At the DFT-PBEsol level, a 2D sheet of 3R-MoS2 (R3m, no. 160) (4 ML) (remark: doubtful) shows an ionization potential of 5.10 eV. In the lab, MoS2 (2H monolayer, P63/mmc) shows an ionisation energy of 6.02 eV (monolayer, UPS). At the DFT (LDA) level, the (100) surface of GaSn (I-4m2) (13.9 Å film) shows a work function of 4.23 eV. According to PBE+D3, a neutral Ga_Sb center (site 1 of 6) in Ga2AlSb3 (P3m1, no. 156) (36-atom simulation cell, with respect to the elemental phases) (remark: doubtful: it includes the strain energy of another functional's geometry) has a defect formation energy of 0.92 eV. According to DFT-PBEsol, the (001) surface of Co2Cu (C2/m) (11.3 Å film) has a net moment of 1.13 μB per atom.